Computed values

According to PBE0@PBE, a two-dimensional (2D) nanosheet of In6SSe5 has a theoretical E_g^dir of 2.993 eV. At the PW91 level, Al2B2O7Sr (R32) shows a theoretical E_g^dir of 4.734 eV. According to GGA-PBE, orthorhombic O3SrZr (Pnma) (-0.75% uniaxial strain parallel to [010]) has a theoretical E_g^dir of 3.859 eV. At the HSE03 level, the cadmium tin magnesium oxide Cd2SnMgO4 (P4mm) shows a theoretical E_g^dir of 1.492 eV. At the TASK level, the lithium titanium oxide Li2TiO3 (Immm) (strained +1.12% in shear between [001] and [100]) shows a theoretical E_g^dir of 3.236 eV. According to HSE06@PBE, BiInS2Te (Imm2) has a theoretical E_g^dir of 1.951 eV. At the r²SCAN level, MoSSe (P-6m2) (-1.5% biaxial strain parallel to (0001)) shows a theoretical E_g^dir of 1.184 eV. According to GGA-PBE, GeO6Si2 (C222) (under uniaxial strain of +3% in the [010] direction, other dimensions fixed) has a theoretical E_g^dir of 4.198 eV. At the GGA-PBEsol level, a two-dimensional (2D) nanosheet of ordered AlSe0.5S0.5 (biaxial in-plane strain ε = +1%) shows a theoretical E_g^dir of 2.556 eV. At the GGA-PBEsol level, ordered Ga0.5In0.5N (P3m1) shows a theoretical E_g^dir of 0.242 eV. As measured, Ga0.5In0.5N (alloy, wurtzite, P63mc) has a band gap of 1.75 eV (film, 295 K, optical absorption). At the GW (G0W0@PBEsol) level, PbFCl-type BaClF shows a theoretical E_g^dir of 7.917 eV. At the LDA level, ordered SnS1.75Se0.25 (P3m1) (+1.2% biaxial strain parallel to (0001)) shows a theoretical E_g^dir of 0.936 eV. At the PBE+D3(BJ) level, the niobium fluoride NbF5 (I4/m) shows a theoretical E_g^dir of 4.529 eV. At the r²SCAN level, the lead zirconium titanium oxide Pb3ZrTi2O9 (Cmmm) (under 4.5 GPa pressure) shows a theoretical E_g^dir of 2.494 eV. According to optB86b-vdW, the magnesium scandium gallium oxide MgScGaO4 (R3m) has a theoretical E_g^dir of 3.263 eV. According to PBE+D3(BJ), ordered Hf0.5Zr0.5SnS4 (P3m1) (+0.8% biaxial strain parallel to (0001)) has a theoretical E_g^dir of 1.567 eV.